First-principles data

crystal & space group & theory & result & experiment \\
\hline
LaCd$_2$ & P6/mmm, No. 191 & DFT-r2SCAN & mean atomic volume 26.9 Å3/atom & - \\
Ca$_3$Bi$_2$ & P-3m1, No. 164 & r2SCANh & E$_{form}$ -1.07 eV atom⁻¹ & formation enthalpy -448 kJ/mol (La2O3 type (D5_2), 298 K) \\
Mn$_5$NiRhPd & Immm, No. 71 & DFT-r2SCAN & E$_{form}$ -0.29 eV atom⁻¹ & - \\
TaMoO$_4$ & I4$_1$md, No. 109 & r2SCAN+U & theoretical density 7.85 g/cc; decomposition energy (negative if stable) -47 meV/atom & - \\
SrTa$_4$O$_{11}$ & Cmmm, No. 65 & DFT-r2SCAN & mean atomic volume 13.7 Å3/atom & SrTa4O11 (P6322): volume 13.05 Å³/atom (295 K, diffraction) \\
ScPtGa$_2$ & Cmcm, No. 63 & DFT-r2SCAN & B$_0$ 130 GPa & - \\
Li$_4$Pd$_2$PbSi & P-4m2, No. 115 & DFT-r2SCAN & theoretical density 6.65 g/cc; decomposition energy (negative if stable) 30 meV/atom; atomisation energy per atom 3.25 eV atom⁻¹; density of states at the Fermi level 0.33 per eV per atom & - \\
FeSbO$_4$ & Pnc2, No. 30 & r2SCAN+U & maximum altermagnetic splitting ΔE$_{max}$ 0.35 eV; average altermagnetic (AM) splitting of opposite-spin bands 0.038 eV; altermagnetic (AM) stabilisation energy ΔE = min(E$_{non}$-AM) − min(E$_{AM}$) 2.4 meV per magnetic atom & - \\
KLi$_2$CuO$_2$ & C2/m, No. 12 & DFT-r2SCAN & mean atomic volume 15.2 Å3/atom & - \\
NaFeF4 & P-3 & DFT-r2SCAN & E$_{form}$ -2.73 eV atom⁻¹ & - \\
elpasolite Rb2NaYF6 & Fm-3m & DFT-r2SCAN & theoretical density 3.83 g/cc; atomisation energy per atom 4.78 eV atom⁻¹ & - \\
MgV$_2$O$_6$ & C2, No. 5 & DFT-r2SCAN & E$_{form}$ -2.60 eV atom⁻¹ & MgV2O6 (C2/m): formation enthalpy -2200.5 kJ/mol (298 K) \\